Calculated properties

At the PBEsol level, ordered Cd0.5Zn0.5 (#227) shows a density of 8.177 g/cm³, a mean distance to the nearest neighbour of 2.862 Å, a lattice constant a of 6.610 Å and a mean distance from the Cd site to its 8 nearest neighbours of 2.862 Å. According to PBEsol, wurtzite mercury(II) telluride (Cmc2₁ starting structure) has a formation energy of -0.14 eV per atom. As measured, HgTe (cubic, F-43m) has a formation enthalpy of -32.2 kJ/mol (298 K). According to r2SCAN, Co6Zr7 (#166) has a volume of 16.1 Å³ per atom. At the MACE-MPA-0 (machine-learned potential) level, rock-salt AgBr (Fm-3m) shows a volume of 25.0 Å³ per atom. Measurements on it find a volume of 24.04 Å³/atom (diffraction). At the PBEsol level, a two-dimensional (2D) nanosheet of sodium tetrachlorobismuthate (NaBiCl4) shows an electron affinity of 4.70 eV. At the PBE level, ordered KCl0.5Br0.5 (#166) (under biaxial strain of -0.8% in the (0001) plane) shows a lattice constant a of 4.582 Å, a lattice constant c of 22.86 Å, a density of 2.320 g/cm³, a mean distance to the nearest neighbour of 3.235 Å, a shortest distance from Br to its first shell of neighbours of 3.312 Å and a longest distance from Br to its first shell of neighbours of 3.312 Å. According to optB88-vdW, MoWTaP3 (#38) has a formation energy of -0.62 eV per atom. At the GFN1-xTB (tight binding) level, zinc blende copper monochloride (#216) shows a volume of 20.9 Å³ per atom. In the lab, it shows a volume of 19.90 Å³/atom (diffraction). At the r2SCAN level, Ba2H3NSe6 (#189) shows a lowest optical phonon at the zone centre (negative if imaginary) of -43.60 cm⁻¹. According to PBEsol, NiCo4Fe5 (#65) (under biaxial strain of +2.4% in the (001) plane) has a longest distance from Fe to its first shell of neighbours of 2.448 Å and a strain normal to the (001) plane of -3.437 %. According to PBE, Ga7P6As (#160) has a calculated band gap of 1.15 eV. According to PBE, a two-dimensional (2D) nanosheet of SnPbO2 has an ionization energy of 4.58 eV.